{"formula": "CaTiSiO5", "sg": "C2/c", "xc": "r2SCANh", "theoretical band gap [eV]": 4.41}
{"formula": "ICl", "sg": "P21/c", "xc": "r2SCAN+D3", "theoretical least direct gap [eV]": 2.07}
{"formula": "Cd4P2I3", "sg": "Pbca", "xc": "r2SCAN+D3", "volume [Å³ per atom]": 28.8, "experiment": "volume = 28.83 Å³/atom (diffraction)"}
{"formula": "UB2", "sg": "P6/mmm", "xc": "optB86b-vdW", "spin moment of U [μB]": 0.00}